Computed values

Task: estimate the PBE result for the (11-20) surface of MoP in P-6m2 (9.7 Å film).
Answer: E<sub>surf</sub> 2.39 J/m²

Q: What does LDA give for the (110) surface of CuIn4 in Ccce (11.0 Å film) (remark: doubtful: it includes the strain energy of another functional's geometry)?
A: The E<sub>surf</sub> is 0.71 J/m².

Task: estimate the PBE result for hexagonal TiWSi<sub>2</sub>(010) surface in P-6m2, hexagonal (4.5 Å slab).
Answer: density of states N(E) averaged over approximately E<sub>F</sub> ± 0.2 eV 0.995 states/eV per atom

Task: estimate the PET-MAD-S 1.6+D3(BJ) (machine-learned potential) result for SrMg2Bi2 in P-3m1.
Answer: average volume per atom 31.7 Å3/atom

Q: What does r2SCAN+rVV10 give for trigonal GaInS<sub>2</sub> in P-3m1, trigonal?
A: The calculated VBM–CBM gap is 1.53 eV.

Q: What does PBE give for bcc In(111) surface (6.4 Å slab)?
A: The calculated VBM–CBM gap is 0.00 eV.
In experiments on bulk In (I4/mmm), the band gap is 0 eV (a metal, no gap).

Task: estimate the PBEsol result for trigonal CuAl<sub>2</sub>(10-10) surface in P-3m1, trigonal (14.7 Å slab).
Answer: E<sub>surf</sub> 1.24 J/m²

Task: estimate the PBEsol result for L12 FeNi3 in Pm-3m.
Answer: density of states N(E) averaged over approximately E<sub>F</sub> ± 0.4 eV 0.827 states/eV per atom, spin polarization near E<sub>F</sub> -60.94 % and largest single-site spin moment (m<sub>max</sub>) 2.861 Bohr magnetons
As measured, it has an ordered moment of 2.97 μB (Cu3Au type (L1_2), for Fe, 298 K, neutron diffraction and magnetization).

Task: estimate the rev-vdW-DF2 result for a two-dimensional crystal of CrSBr.
Answer: largest single-site spin moment (m<sub>max</sub>) 2.928 Bohr magnetons

Task: estimate the PBEsol result for rhombohedral AlInSb<sub>2</sub>(11-20) surface in R3m, rhombohedral (11.1 Å slab).
Answer: calculated VBM–CBM gap 0.59 eV

Q: What does LDA give for oxygen at the nitrogen position in trigonal MoTaN<sub>2</sub> in P-3m1, trigonal (1 out of 18) (remark: doubtful: it includes the strain energy of another functional's geometry)?
A: The substitutional energy is -0.66 eV.

Task: estimate the LDA result for a neutral N interstitial in rock-salt YS in Fm-3m (32-atom cell).
Answer: density of states N(E) averaged over approximately E<sub>F</sub> ± 0.4 eV 0.419 states/eV per atom

Task: estimate the PET-OMat-S (machine-learned potential) result for orthorhombic Al<sub>2</sub>InP<sub>2</sub>As(100) surface in Imm2, orthorhombic (8.0 Å slab).
Answer: E<sub>surf</sub> 0.68 J/m²

Q: What does PBEsol give for tetragonal PbCsBr<sub>3</sub>(100) surface in I4/mcm, tetragonal (8.1 Å slab)?
A: The IP is 6.05 eV.
Experiment gives PbCsBr3 (orthorhombic perovskite, Pnma) an ionisation energy of 5.3 eV (polycrystalline film, measured in air, photoelectron spectroscopy in air).

Task: estimate the PBE result for a (010)-oriented film of SnTiO<sub>4</sub> (t<sub>film</sub> ≈ 10 Å, surface ∥ parent {110}_tet, Se replacing the outermost O).
Answer: density of states N(E) averaged over approximately E<sub>F</sub> ± 0.2 eV 0.152 states/eV per atom

Task: estimate the PBE result for aluminum at the zinc position (4-fold site) in tetragonal TiZn<sub>2</sub>O<sub>4</sub> (1 out of 8) (remark: doubtful).
Answer: total magnetic moment per cell 0.927 Bohr magnetons and largest single-site spin moment (m<sub>max</sub>) 0.324 Bohr magnetons

Task: estimate the r2SCAN+rVV10 result for rhombohedral CrCl<sub>3</sub>.
Answer: largest single-site spin moment (m<sub>max</sub>) 2.700 Bohr magnetons
In the lab, CrCl3 (R-3) shows an ordered moment of 2.86 μB (single crystal, for Cr, 5.5 K, single-crystal neutron diffraction).

Q: What does PET-OMat-S (machine-learned potential) give for the neutral aluminum vacancy (site 2 of 6) in orthorhombic Al<sub>6</sub>InP<sub>5</sub>As<sub>2</sub> in Imm2, orthorhombic (28-atom cell, chemical potentials of the pure elements)?
A: The E<sub>form</sub> is 4.75 eV.

Q: What does r2SCAN give for a neutral silicon-on-silver antisite defect (next to 2 Ag, 3 Ge, 1 Si and 6 Ti) in orthorhombic Ti<sub>2</sub>Ag<sub>2</sub>SiGe in Pmn2<sub>1</sub>, orthorhombic (24-atom cell, chemical potentials of the pure elements)?
A: The E<sub>form</sub> is 0.25 eV.

Task: estimate the r2SCAN result for InGaN2 in P3m1.
Answer: average volume per atom 13.4 Å3/atom

Task: estimate the PBEsol result for Ag3As in P63cm.
Answer: density of states N(E) averaged over approximately E<sub>F</sub> ± 0.4 eV 0.244 states/eV per atom

Q: What does revPBE+D3(BJ) give for a two-dimensional crystal of orthorhombic Sn<sub>2</sub>S<sub>3</sub>Se in Pmc2<sub>1</sub>, orthorhombic (1L)?
A: The calculated lowest direct bandgap is 1.166 eV.

Task: estimate the PBEsol result for gallium at the scandium position in monoclinic Sc<sub>2</sub>YN<sub>3</sub> in C2/m, monoclinic (1 out of 10).
Answer: a 5.644 Å, unit-cell parameter b 9.745 Å, c lattice constant 3.239 Å, average distance from the dopant site to its 6 nearest neighbors 2.306 Å and volume change per atom -0.551 %

Task: estimate the LDA result for monoclinic LiBiSb<sub>7</sub>InTe<sub>14</sub> in Pm, monoclinic.
Answer: average volume per atom 30.2 Å3/atom

Task: estimate the PBEsol result for the neutral germanium vacancy (next to 3 Pt) in hexagonal ZnPtLa<sub>2</sub>Ge<sub>2</sub> in P-6m2, hexagonal (cell size N<sub>atoms</sub> = 24).
Answer: density of states N(E) averaged over approximately E<sub>F</sub> ± 0.4 eV 0.688 states/eV per atom

Q: What does PBE+D3(BJ) give for a two-dimensional crystal of rhombohedral SnCdS<sub>2</sub> in R3m, rhombohedral (2L)?
A: The average nearest-neighbour interatomic distance is 2.551 Å, the vertical height h between the lowest and highest atoms is 12.44 Å and the average layer-to-layer distance is 7.599 Å.

Q: What does PBEsol give for orthorhombic AlGa<sub>4</sub>As<sub>5</sub> in Imm2, orthorhombic?
A: The harmonic mean of the directional hole effective masses is 0.100 mₑ.

Task: estimate the PBEsol result for monoclinic GeHf<sub>2</sub>N<sub>4</sub> in Pm, monoclinic.
Answer: Hf–neighbour distance averaged over the 4 closest atoms 2.036 Å

Q: What does r2SCAN give for monoclinic Ge<sub>2</sub>Sb<sub>2</sub>Te<sub>5</sub>(010) surface in Cm, monoclinic (9.0 Å slab)?
A: The average nearest-neighbour interatomic distance is 2.787 Å, the distance between the top and bottom atomic planes of the slab is 6.362 Å and the minimum distance between any two atoms is 2.674 Å.

Task: estimate the PBEsol result for tetragonal Zn<sub>4</sub>HgTe<sub>5</sub> in I-4, tetragonal.
Answer: a 9.721 Å and c lattice constant 6.161 Å

Task: estimate the PBE+D3(BJ) result for a two-dimensional crystal of 6R-PbI<sub>2</sub> (4L).
Answer: average nearest-neighbour interatomic distance 3.239 Å, vertical height h between the lowest and highest atoms 24.96 Å and average layer-to-layer distance 7.053 Å

Q: What does LDA give for a neutral Bi-on-Se antisite (3-fold site) in a sheet of AgP2BiSe6 (30-atom cell) (remark: doubtful)?
A: The workfunction is 5.39 eV.